First-principles data

GGA-PBEsol gives LaCdPSe (R-3m) a theoretical minimum vertical band gap of 0.698 eV.
GGA-PBEsol gives Ni2SiO4 spinel ([111] axis strained by -1.5%, remaining dimensions unchanged) a largest local spin magnetic moment μ_spin of 1.551 μB, a ΔE vs. the undeformed cell of 2.443 meV/atom and an applied uniaxial stress (σ > 0 for tension) of -5.181 GPa. In the lab, unstrained Ni2SiO4 (Pnma) shows an ordered moment of 2.03 μB (for Ni, 2 K, neutron powder diffraction).
GGA-PBEsol predicts that CsScS2 (P63/mmc, hexagonal) has a G_Hill of 30.76 GPa, a Hill Young's modulus E_H of 76.80 GPa, an elastic stiffness coefficient c11 of 87.87 GPa, an elastic stiffness coefficient c12 of 30.29 GPa and an elastic stiffness coefficient c13 of 28.18 GPa.
r²SCAN predicts that NaPbMnH6 (F-43m, cubic) has a density of states within about 0.2 eV of the Fermi energy of 0.323 states/eV per atom, a spin polarisation of the electronic states near the Fermi level of -99.98 % and a largest local spin magnetic moment μ_spin of 2.276 μB.